Simulation summary

Compound; Space group; System; expt.; Method; Remark; Result
C₆F₈O₄; P1̄; at 6 GPa; -; HSE06+D3(BJ); without LO-TO splitting; highest zone-center phonon frequency 1889 cm⁻¹
SrNiYTaO₆; F4̄3m; -; -; HSE; doubtful: two programs disagree under PBEsol; mean electron effective mass 0.70 electron masses
In₃Ag₂Co₂Sb₃; P3m1; -2.4% uniaxial strain along [1-100]; -; r²SCAN; -; mean transverse strain 1.005 %
Zr₂SnS₆; P3̄m1; -1.2% biaxial strain in the (0001) plane; -; PET-MAD-S 1.6+D3(BJ) (machine-learned potential); -; "energy relative to the unstrained cell 3.328 meV/atom; mean in-plane stress, positive in tension -1.975 GPa"
CaY2Pt3; P4/mmm; -; -; PET-OMat-S (machine-learned potential); -; "shear modulus (Hill average) 31.76 GPa; Young's modulus (Hill average) 84.63 GPa; elastic constant C11 128.4 GPa; elastic constant C12 67.19 GPa; elastic constant C13 61.37 GPa; elastic constant C33 122.0 GPa"
C4H10O; P1; at 6 GPa; -; r2SCAN+D3(BJ); without LO-TO splitting; highest zone-center phonon frequency 3252 cm⁻¹
La₂Cr₂C₃; C2/m; -; -; SevenNet-l3i5 (machine-learned potential); -; "shear modulus (Hill average) 31.32 GPa; Young's modulus (Hill average) 86.10 GPa; Poisson's ratio (Hill average) 0.374; longitudinal speed of sound in a polycrystal 4.915 km/s; transverse speed of sound in a polycrystal 2.202 km/s; elastic Debye temperature 297.6 K"
IrCoNi₂Si₈; R3̄m; at 6 GPa; -; PET-OMat-S (machine-learned potential); -; volume 13.3 Å³ per atom
LaAlGa2O6; R-3; -; -; MACE-MPA-0 (machine-learned potential); -; volume 12.8 Å³ per atom
AgH₄C₂N₃S₂; P2₁/c; -; volume 12.92 Å³/atom (100 K, diffraction); rVV10; -; volume 12.9 Å³ per atom
Fr₂PdH₄; I4/mmm; -; -; r²SCAN; doubtful; hole mass (harmonic mean over directions) 5.340 m_e
La₂Pt₂CuAuZn₄; P4̄m2; +0.75% uniaxial strain along [110]; -; GGA-PBEsol; -; volume 18.9 Å³ per atom
CSe₂ (carbon diselenide); Cmce; at 3 GPa; -; PBEsol+D3; -; hole mass (harmonic mean over directions) 0.426 m_e
Hf₂ZrTiSe₈; P2; +0.8% biaxial strain in the (100) plane; -; r2SCAN+D3(BJ); -; "lattice constant a 6.122 Å; lattice constant b 7.482 Å; lattice constant c 6.472 Å; density 6.318 g/cm³; mean distance to the nearest neighbour 2.619 Å; shortest distance from Ti to its first shell of neighbours 2.585 Å"
Hf3SSe3Te2; Cm; +1.6% biaxial strain in the (100) plane; -; rev-vdW-DF2; -; "density of states within about 0.2 eV of the Fermi level 0.091 states/eV per atom; energy relative to the unstrained cell 1.976 meV/atom; mean in-plane stress, positive in tension 0.831 GPa"
Ti2CuAl; Pmmm; at 16 GPa; -; GGA-PBEsol; -; volume 13.3 Å³ per atom
PtCo₅; P6̄2m; -; -; r2SCAN+rVV10; -; volume 11.4 Å³ per atom
Rh4CoSi2; R-3m; spins 120° spiral; -; HSE12s; -; largest spin moment on one atom 2.417 μB
Ba₂RuHgN; P4/mmm; -; -; LDA; -; "density of states within about 0.2 eV of the Fermi level 0.538 states/eV per atom; shear modulus (Hill average) 35.97 GPa; Young's modulus (Hill average) 93.35 GPa; elastic constant C11 127.3 GPa; elastic constant C12 18.53 GPa; elastic constant C13 38.84 GPa"
VTe₂ (vanadium ditelluride); P6₃mc; at 2 GPa; VTe2 (C2/m) at ambient pressure: volume 24.47 Å³/atom (diffraction); r2SCAN+rVV10; doubtful; volume 25.0 Å³ per atom
BaSrMgH₆; P3m1; -; -; N12; -; volume 12.6 Å³ per atom
Rb₂MoOCl₅; I4mm; -; -; PBEsol+DMFT; -; "largest lasting moment of a d shell in the paramagnet 0.928 μB; largest instantaneous moment of a d shell 1.736 μB"
PdNi₂Cd; P4/mmm; -; -; PET-OMat-S (machine-learned potential); -; volume 14.1 Å³ per atom
H4PbNCl3; R3; -; -; rev-vdW-DF2; -; bulk modulus 27 GPa
Co₇Al₂; P3̄m1; spins ferromagnetic; -; LDA; doubtful: it includes the strain energy of another functional's geometry; formation energy -0.17 eV per atom
RuIrO₄; Cmmm; -; -; PET-OMat-S (machine-learned potential); -; volume 10.8 Å³ per atom
Sc3SnO2; P63/mmc; -; -; rMS-RPBEl; -; volume 15.1 Å³ per atom
MnFe₂PdNi₂; P4mm; -; -; GGA-PBEsol; -; "transverse speed of sound in a polycrystal 3.022 km/s; elastic Debye temperature 439.9 K"
Pb₅S₃Se₂; Immm; -; -; GGA-PBEsol; -; formation energy -0.55 eV per atom
D022 VPt3; I4/mmm; spins alternating (110) planes; VPt3 (I4/mmm): saturation moment per atom 0.025 μB (4.2 K, high-field magnetization to 150 kOe); r²SCAN; -; net magnetic moment 0.00 μB per atom
Y₂AuCd; Fm3̄m; -; -; SCAN+rVV10; -; formation energy -0.79 eV per atom
Mn₅Co₆Zn; Cmmm; -; -; r²SCAN; doubtful: it includes the strain energy of another functional's geometry; formation energy -0.08 eV per atom